Computed values

[MACE-MPA-0 (machine-learned potential)] CoGe2 (space group Fm-3m), on the lattice of CoSi2: frequency of the lowest Γ-point optical mode (negative values denote imaginary frequencies) = 251.6 1/cm
[PBEsol] Pt3V (space group Pm-3m, #221): frequency of the lowest Γ-point optical mode (negative values denote imaginary frequencies) = 114.2 1/cm
[PBEsol+D3] KRbTe (space group P4/nmm, #129) (remark: without LO-TO splitting): ω_max(Γ) = 143 1/cm
[r²SCAN] AlN (space group Fm-3m), -3% biaxial strain in the (110) plane (remark: without LO-TO splitting): ω_max(Γ) = 602 1/cm; vs expt.: AlN (F-43m): highest zone-centre phonon = 646 cm⁻¹ (film, infrared spectroscopic ellipsometry)
[LDA] Rb3Sc3Se2Te4 (space group C2/m, #12) (remark: doubtful): effective mass of electrons = 0.67 m0
[HSE06+BSE] zinc-blende AlP (space group F-43m, #216), (110) biaxial strain, ε∥ = +1%, ε⊥ = 0: n_BSE(589 nm) = 3.130; vs expt.: unstrained AlP (zincblende, F-43m): refractive index = 3 (at 500 nm)
[r²SCAN] AuCaF5 (space group P-1, #2), (001) biaxial strain, ε∥ = +1%, ε⊥ = 0: energy difference ΔE with respect to the unstrained lattice = 0.726 meV atom⁻¹, average in-plane stress (tensile positive) = 0.666 GPa
[r²SCAN] GeMg3Rh3 (space group R-3m, #166): a-axis length = 8.457 Å, c = 5.410 Å, mass per unit volume = 6.754 g cm⁻³, mean nearest-neighbor separation = 2.602 Å
[HSE06] O6PbSr2Ti (space group Fm-3m, #225): theoretical bandgap = 3.42 eV
[r²SCAN] Au4Fr4SSe3 (space group Imm2, #44): theoretical lowest direct band-gap energy E_dir = 2.129 eV
[LDA] Au4Mg3Y (space group P4/mmm, #123), using the Mg3YPd4 cell parameters: average DOS within approximately ±0.2 eV of the Fermi level = 0.402 states/eV per atom
[PBEsol] C2InPTi4 (space group P-6m2, #187): single-crystal elastic constant C33 = 296.9 GPa, single-crystal elastic constant C44 = 117.1 GPa, Poisson's ratio (Voigt–Reuss–Hill average) = 0.222, speed of sound (longitudinal, polycrystalline) = 7.397 km/s, polycrystalline transverse sound velocity = 4.421 km/s, Debye temperature from elastic wave velocities = 612.1 K